With PBE+D3(BJ), we obtain for SnCdS3 (R3m, rhombohedral) a length of lattice vector a of 3.844 Å, a unit-cell parameter c of 25.30 Å, a mass density of 5.037 g/cm^3, a mean NN distance of 2.565 Å, a shortest S nearest-neighbour distance of 2.458 Å and a largest S–ligand distance in the first coordination shell of 3.054 Å.
With r²SCAN, we obtain for GeC (Pm, monoclinic) a length of lattice vector a of 5.094 Å, a b of 2.802 Å, a unit-cell parameter c of 10.54 Å, a mass density of 5.607 g/cm^3, a mean NN distance of 1.798 Å and a conventional-cell β of 91.38 degrees.
With PBEsol, we obtain for In2CaSi2 (P4mm, tetragonal) a length of lattice vector a of 4.349 Å, a unit-cell parameter c of 7.154 Å, a mass density of 3.999 g/cm^3 and a mean NN distance of 2.774 Å.
With PBEsol, we obtain for Al2GaSc3N6 (Cm, monoclinic) a length of lattice vector a of 17.81 Å, a b of 3.336 Å, a unit-cell parameter c of 4.928 Å, a mass density of 3.886 g/cm^3, a mean NN distance of 1.956 Å and a conventional-cell β of 90.07 degrees.
Calculations on Pb7Co2Er (I4/mmm, tetragonal) with PBE yield a length of lattice vector a of 4.726 Å and a unit-cell parameter c of 22.95 Å.
With PBE, we obtain for Ga3CoEr8 (P63mc, hexagonal) a length of lattice vector a of 9.915 Å and a unit-cell parameter c of 6.876 Å. Experiment gives it a = 9.918, c = 6.813 Å (Pr8CoGa3 type).
Calculations on BiCuS2 (Amm2, orthorhombic) with PBEsol yield a length of lattice vector a of 3.568 Å, a b of 3.588 Å, a unit-cell parameter c of 12.23 Å, a mass density of 7.143 g/cm^3 and a mean NN distance of 2.486 Å. Experiment gives BiCuS2 (emplectite, Pnma) a density of 6.38 g/cm³ (298 K, specific gravity).
Calculations on ordered Ta0.25Nb0.75N (R-3m, rhombohedral) (P = 2.5 GPa) with r²SCAN yield a length of lattice vector a of 3.114 Å, a unit-cell parameter c of 30.40 Å, a mass density of 10.06 g/cm^3, a mean NN distance of 2.187 Å, a shortest N nearest-neighbour distance of 2.169 Å and a largest N–ligand distance in the first coordination shell of 2.231 Å.
Calculations on Zn5MgS6 (Cm, monoclinic) (P = 4 GPa) with PBE yield a length of lattice vector a of 14.11 Å, a b of 3.806 Å, a unit-cell parameter c of 9.082 Å, a mass density of 3.841 g/cm^3, a mean NN distance of 2.322 Å and a shortest Mg nearest-neighbour distance of 2.380 Å.
With PBE+D3(BJ), we obtain for ReMo3S8 (Pmm2, orthorhombic) (uniaxially strained by -0.5% along [100]) a length of lattice vector a of 3.117 Å, a b of 12.05 Å, a unit-cell parameter c of 5.455 Å, a mass density of 5.920 g/cm^3, a mean NN distance of 2.390 Å and a shortest Mo nearest-neighbour distance of 2.395 Å.
Calculations on MgZn5O6 (P3m1) (+2% biaxial strain in the (0001) plane) with PBE yield a length of lattice vector a of 3.357 Å, a unit-cell parameter c of 15.51 Å, a mass density of 4.906 g/cm^3, a mean NN distance of 2.017 Å, a shortest Mg nearest-neighbour distance of 2.006 Å and a largest Mg–ligand distance in the first coordination shell of 2.008 Å.
Calculations on Fe2Pt3Ni3 (Pmmm) with PBEsol yield a length of lattice vector a of 3.631 Å, a b of 3.734 Å, a unit-cell parameter c of 7.419 Å, a mass density of 14.41 g/cm^3 and a mean NN distance of 2.557 Å.
With PBE, we obtain for GeSiO4 (C2) (+2% biaxial strain in the (010) plane) a length of lattice vector a of 9.176 Å, a b of 5.078 Å, a unit-cell parameter c of 8.660 Å, a mass density of 2.711 g/cm^3, a mean NN distance of 1.684 Å and a shortest O nearest-neighbour distance of 1.623 Å.
Calculations on K2Co2F7 (C2) with PBE+U yield a length of lattice vector a of 13.36 Å, a b of 7.631 Å, a unit-cell parameter c of 7.985 Å and a conventional-cell β of 126.5 degrees.
Calculations on thortveitite-type In2Ge2O7 with PBE yield a length of lattice vector a of 6.740 Å, a b of 8.987 Å, a unit-cell parameter c of 5.026 Å, a mass density of 5.438 g/cm^3, a mean NN distance of 1.848 Å and a conventional-cell β of 102.4 degrees. Experiment gives it a = 6.647, b = 8.773, c = 4.918 Å (300 K, X-ray diffraction, on the paper's own axes).
With PBE+U, we obtain for Na2Fe3PdO6 (R-3m) a length of lattice vector a of 6.043 Å and a unit-cell parameter c of 16.96 Å.
Calculations on a freestanding sheet of ordered TiS0.5Se1.5 with LDA yield a length of lattice vector a of 3.393 Å, a b of 5.900 Å, a mean NN distance of 2.441 Å, an out-of-plane distance between the outermost atoms of 3.132 Å, a shortest Se nearest-neighbour distance of 2.504 Å and a largest Se–ligand distance in the first coordination shell of 2.533 Å.
Calculations on rutile SnO2 (P42/mnm) (+1.6% biaxial strain in the (001) plane) with PBEsol yield a length of lattice vector a of 4.849 Å, a unit-cell parameter c of 3.182 Å, a mass density of 6.688 g/cm^3, a mean NN distance of 2.073 Å, a shortest Sn nearest-neighbour distance of 2.073 Å and a largest Sn–ligand distance in the first coordination shell of 2.101 Å. Experimentally, unstrained SnO2 (P42/mnm) has a density of 6.95 g/cm³ (298 K). Experimentally, unstrained SnO2 (rutile, P42/mnm) has a = 4.736, c = 3.185 Å.
With PBEsol, we obtain for SnGeSi2O8 (Pmmm, orthorhombic) (uniaxially strained by +0.8% along [010]) a length of lattice vector a of 2.860 Å, a b of 6.314 Å, a unit-cell parameter c of 6.281 Å, a mass density of 5.497 g/cm^3, a mean NN distance of 1.844 Å and a shortest O nearest-neighbour distance of 1.807 Å.
With PBE+D3(BJ), we obtain for MoW2NbS8 (P-6m2, hexagonal) a length of lattice vector a of 3.188 Å, a unit-cell parameter c of 24.06 Å, a mass density of 6.377 g/cm^3 and a mean NN distance of 2.419 Å.
With PBE, we obtain for Al5NiCo4 (P4/m, tetragonal) ((001) plane strained biaxially by -2.4%) a length of lattice vector a of 6.264 Å, a unit-cell parameter c of 2.960 Å, a mass density of 6.140 g/cm^3, a mean NN distance of 2.468 Å, a shortest Al nearest-neighbour distance of 2.463 Å and a largest Al–ligand distance in the first coordination shell of 2.960 Å.
With PBEsol, we obtain for Ge3N4 (I-43d, cubic) (P = 2 GPa) a length of lattice vector a of 6.784 Å, a mass density of 5.826 g/cm^3, a mean NN distance of 1.843 Å, a shortest Ge nearest-neighbour distance of 1.843 Å, a largest Ge–ligand distance in the first coordination shell of 1.843 Å and a relative change in volume ΔV/V0 of -1.026 %. In the lab, Ge3N4 (rhombohedral, R-3) at ambient pressure shows a density of 5.25 g/cm³ (pycnometry).
With PBE, we obtain for ZnCd2MgTe4 (I-4, tetragonal) ((001) plane strained biaxially by +1%) a length of lattice vector a of 6.544 Å, a unit-cell parameter c of 12.79 Å, a mass density of 5.000 g/cm^3, a mean NN distance of 2.755 Å, a shortest Mg nearest-neighbour distance of 2.817 Å and a largest Mg–ligand distance in the first coordination shell of 2.817 Å.
With PBEsol, we obtain for InScO3 (P63/mmc, hexagonal) (P = 1.5 GPa) a length of lattice vector a of 3.471 Å, a unit-cell parameter c of 12.16 Å, a mass density of 5.436 g/cm^3, a mean NN distance of 2.097 Å, a shortest O nearest-neighbour distance of 2.004 Å and a largest O–ligand distance in the first coordination shell of 2.198 Å.